PBEsol run on CuAu-ordered Ga2PAs (P-4m2) (remark: without LO-TO splitting) finished: highest zone-center phonon = 343 cm⁻¹
LDA run on rock salt CaO (Fm-3m), at 4 GPa (remark: without LO-TO splitting) finished: highest zone-center phonon = 313 cm⁻¹; vs experiment: CaO (Fm-3m) at ambient pressure: highest zone-centre phonon = 311 cm⁻¹